Fe$_3$Pd$_{12}$Ga [P4/mmm] | DFT (r2SCAN) | volume 14 Å³/atom
Li$_4$BeO$_3$ [Cc] | DFT (r2SCAN) | volume 9 Å³/atom
Ca$_2$Ag [P$\bar{6}$2m] | DFT (r2SCAN) | volume 31 Å³/atom
Ba2NiReO6 [Fm-3m] | r²SCAN+U | volume 13 Å³/atom
YScAl$_3$Si$_2$ [Cm] | DFT (r2SCAN) | volume 18 Å³/atom
Y$_2$ScAl$_2$ [P4/mbm] | DFT (r2SCAN) | volume 25 Å³/atom
Rb$_6$CrF$_{12}$ [P$\bar{1}$] | DFT (r2SCAN) | volume 21 Å³/atom
NaV$_2$O$_4$ [C2/c] | r²SCAN+U | volume 12 Å³/atom [experiment: volume 11.58 Å³/atom (293 K, diffraction)]
Tl$_2$MnBr$_3$F [Immm] | r²SCAN+U+rVV10 | volume 27 Å³/atom
Ac$_2$Mn$_2$As$_2$O$_3$ [I4/mmm] | DFT (r2SCAN) | volume 18 Å³/atom
ZrAu$_4$ [Pnma] | DFT (r2SCAN) | volume 18 Å³/atom
RbPbPS$_4$ [P2$_1$2$_1$2$_1$] | r²SCAN+rVV10 | volume 27 Å³/atom [experiment: volume 26.44 Å³/atom (153 K, diffraction)]
SrCaAu$_2$Ge$_2$ [P$\bar{3}$m1] | DFT (r2SCAN) | volume 24 Å³/atom
Ni$_5$Rh$_6$Pt [Cmmm] | DFT (r2SCAN) | volume 13 Å³/atom
Pd$_8$SnAs$_2$ [P$\bar{1}$] | DFT (r2SCAN) | volume 16 Å³/atom
Fe$_2$Zn$_3$ [I4/mmm] | DFT (r2SCAN) | volume 13 Å³/atom
Sr$_5$ZrTi$_4$O$_{15}$ [P4/mmm] | DFT (r2SCAN) | volume 12 Å³/atom
Ba$_2$InCmTe$_5$ [Cmc2$_1$] | r²SCAN+rVV10 | volume 37 Å³/atom
C36 Laves phase TiCr$_2$ | DFT (r2SCAN) | volume 13 Å³/atom [experiment: volume 14.05 Å³/atom (diffraction)]
MgCuZn11 [C2/m] | DFT (r2SCAN) | volume 15 Å³/atom
Hg$_3$Ta$_2$(SO$_4$)F$_{10}$ [Fdd2] | r²SCAN+rVV10 | volume 16 Å³/atom
ZrNbAu2Ge4 [P4mm] | DFT (r2SCAN) | volume 18 Å³/atom
TiW [Pmmn] | DFT (r2SCAN) | volume 16 Å³/atom
IrPdZn$_6$ [Pmm2] | DFT (r2SCAN) | volume 14 Å³/atom